| Formula | Symmetry | observed | Theory | Result |
|---|---|---|---|---|
| PbMnF6 | Fm-3m | - | DFT-r2SCAN | formation energy -2.65 eV/atom |
| YPtSb | F-43m | band gap 0.16 eV (high-temperature resistivity) | revTPSS | computed band gap 0.22 eV |